When CuAu-ordered CuInS2 (space group P-4m2) (+0.5% uniaxial strain along [110]) is calculated with DFT (PBEsol), the atomic volume is 20.8 A^3/atom. When unstrained CuInS2 (I-42d) is measured, the volume is 21.04 Å³/atom (diffraction).

We ran AM05 on TaPt5 (space group P-62m) (remark: doubtful: it includes the strain energy of another functional's geometry) and found that its formation enthalpy is -0.48 eV atom⁻¹.

We ran WC on SrNiSn3 (space group I4mm) and found that its N(E) within ~0.2 eV of EF is 0.355 states/eV per atom.

We ran SCAN on Fe3Si4 (space group C2/m) (ISPIN = 1) (remark: doubtful: it includes the strain energy of another functional's geometry) and found that its energy difference E − E(FM start) is 240.1 meV per Fe atom.

When SrB2O4 (space group Cccm) is calculated with MACE-MPA-0 (machine-learned potential), the Hill shear modulus is 51.31 GPa, the isotropic Young's modulus in the Voigt–Reuss–Hill (VRH) scheme is 131.0 GPa, the Poisson's ratio (Voigt–Reuss–Hill average) is 0.277, the vL (polycrystal) is 6.708 km s⁻¹, the vt (polycrystal) is 3.727 km s⁻¹ and the elastic Debye temperature θD is 553.6 K.

We ran r2SCAN meta-GGA on Zr2V2B3 (space group C2/m) and found that its N(E) within ~0.2 eV of EF is 0.576 states/eV per atom.

We ran HSE06 hybrid DFT on BaIn6Si2 (space group P4/mmm) and found that its atomic volume is 26.1 A^3/atom.

We ran PET-OMAD-S (machine-learned potential) on MgPb4SSe4 (space group I4/m) and found that its softest optical mode frequency at q = 0 (negative if unstable) is -139.3 cm-1.